We ran DFT (LDA) on HfZrN2 (space group C2/m) (+2.4% biaxial strain in the (010) plane) and found that its near-Fermi-level density of states (DOS, window half-width ≈ 0.2 eV) is 0.313 states/eV per atom. We ran DFT-PBE on tetragonal strontium titanium niobium oxide (Sr₂TiNbO₆) (space group P4/mmm) (+1% biaxial strain in the (001) plane) and found that its near-Fermi-level density of states (DOS, window half-width ≈ 0.2 eV) is 0.202 states/eV per atom. We ran PET-OMAD-S (machine-learned potential) on trigonal copper zirconium phosphide (Cu₂ZrP₂) (space group P-3m1) (+2.4% uniaxial strain along [0001]) and found that its volume is 15.2 Å3/atom. When monoclinic cobalt palladium silicide (CoPdSi₂) (space group P2₁/m) is calculated with SevenNet-l3i5 (machine-learned potential), the volume is 13.4 Å3/atom. We ran DFT-r2SCAN on orthorhombic Si₂CGe (space group Pmm2) and found that its volume is 15.5 Å3/atom. We ran DFT (LDA) on a two-dimensional (2D) nanosheet of manganese chloride (MnCl₃) (remark: doubtful) and found that its WF is 6.64 eV. In the lab, GaN (2H, P63mc) shows a band gap of 3.44 eV (direct). We ran revPBE on rock-salt GaN (space group Fm-3m) and found that its calculated VBM–CBM gap is 0.46 eV. When orthorhombic TiTa intermetallic (space group Cmmm) (-2.4% uniaxial strain along [100]) is calculated with DFT-PBEsol (remark: without LO-TO splitting), the ω_max(Γ) is 166 cm^-1. We ran DFT-PBEsol on Mg3ZnO4 (space group Imm2) (+2% uniaxial strain along [100]) and found that its harmonic mean of the directional hole effective masses is 1.832 m₀, its strain energy E_s is 1.098 meV atom⁻¹ and its σ_uniaxial (tensile > 0) is 1.540 GPa. We ran DFT-PBEsol on cubic ordered Mg₀.₂₅Zn₀.₇₅S (space group Pm-3m) (at 5 GPa) and found that its volume is 15.4 Å3/atom. When hexagonal Ge₂SiC (space group P-6m2) is calculated with PBE0, the calculated VBM–CBM gap is 0.00 eV. We ran DFT (LDA) on orthorhombic TiSi₂O₆ (space group C222) (-1.2% biaxial strain in the (100) plane) and found that its volume is 15.3 Å3/atom. When orthorhombic manganese cobalt aluminum nitride (Mn₃Co₃Al₂N₂) (space group Pmmm) is calculated with DFT-PBE (remark: doubtful: it includes the strain energy of another functional's geometry), the enthalpy of formation is -0.32 eV/atom. We ran DFT-r2SCAN on tetragonal thorium antimonide (ThSb₂) (space group P4/nmm) (+1.5% biaxial strain in the (110) plane, other dimensions held) (remark: without LO-TO splitting) and found that its ω_max(Γ) is 136 cm^-1. When t-HfO₂ (-0.5% biaxial strain in the (001) plane) is calculated with SCAN (remark: doubtful), the harmonic mean of the directional hole effective masses is 1.242 m₀. Measurements on BaZrO3 (Pm-3m) find a Poisson's ratio of 0.237 (polycrystal, 96% dense, 298 K) and a Debye temperature of 544 K (from elastic constants, ultrasonic pulse echo). When cubic BaZrO3 (space group Pm-3m) (started as R3m) is calculated with MACE-MPA-0 (machine-learned potential), the polycrystalline Poisson's ratio ν (Hill average) is 0.260, the polycrystalline longitudinal sound velocity is 6.654 km/s, the speed of sound (shear waves, polycrystal) is 3.789 km/s and the θ_D from elastic constants is 503.7 K. We ran DFT-PBE on monoclinic MnSbS₂Br (space group C2/m) (spins alternating (001) planes) (remark: doubtful: it includes the strain energy of another functional's geometry) and found that its E − E_FM (FM-initialized reference) is -32.83 meV per Mn atom. We ran MACE-MPA-0 (machine-learned potential) on monoclinic chromium titanium vanadium carbide (CrTi₂VC₄) (space group C2/m) (+0.8% biaxial strain in the (100) plane) and found that its strain energy E_s is 1.987 meV atom⁻¹ and its ⟨σ_∥⟩ (tension positive) is 4.297 GPa. We ran PBEsol+D3(BJ) on a sheet of SnS2 (+1.5% biaxial strain in its plane) and found that its electron affinity χ is 5.28 eV. When trigonal ordered In₀.₁₂₅Ga₀.₈₇₅Se (space group P3m1) (-1.5% biaxial strain in the (0001) plane) is calculated with optB88-vdW, the calculated minimum direct band gap is 0.854 eV. We ran revTPSS on tetragonal ordered Mg₀.₅Cd₀.₂₅Zn₀.₂₅O (space group P4/mmm) (+3% biaxial strain in the (001) plane) and found that its calculated VBM–CBM gap is 0.00 eV. As measured, GeSe (Pnma) has a volume of 22.57 Å³/atom (diffraction). When cubic GeSe is calculated with RPBE, the volume is 23.4 Å3/atom. Experiment gives ThS (Fm-3m) a volume of 22.93 Å³/atom (diffraction). When ThS (space group Fm-3m) is calculated with DFT-r2SCAN, the volume is 23.4 Å3/atom. Experimentally, LaCuOSe (P4/nmm) has a volume of 18.19 Å³/atom (diffraction). When tetragonal LaCuOSe (space group P4/nmm) is calculated with r2SCAN+D3(BJ), the volume is 17.8 Å3/atom.